Computed values

With HSE06, we obtain for a sheet of Al2SeS an electron affinity of 3.8 eV.
Calculations on FePtNi2 intermetallic [No. 74] with MACE-MPA-0 (machine-learned potential) yield a volume of 13 Å³ per atom.
With HSE06@PBE, we obtain for Sn3GeS4Se4 [No. 156] a computed smallest direct gap of 1.157 eV.
In experiments on W0.5Mo0.5Se2 (monolayer, P63/mmc), the optical gap is 1.63 eV (monolayer, 12 K, photoluminescence). Calculations on an atomically thin sheet of ordered W0.5Mo0.5Se2 [No. 59] (1L) with HSE06@PBE yield a computed band gap of 2.0 eV.
Calculations on the (11-20) face of Al2GaNP2 [No. 156] (7.3 Å slab) with PBE+D4 yield a computed smallest direct gap of 1.430 eV.
Calculations on the (100) surface of Pd2PtCo3O6 [C2/m] (9.8 Å film) with GGA-PBE yield a work function of 4.6 eV.
Calculations on the (110) face of Heusler Co2MnGa [No. 225] (4.0 Å slab) with GGA-PBEsol yield a surface energy of 2.4 J/m².
With PBE+D3(BJ), we obtain for the (11-20) surface of MgZnO2 [R-3m] (9.1 Å film) an ionization energy of 4.9 eV.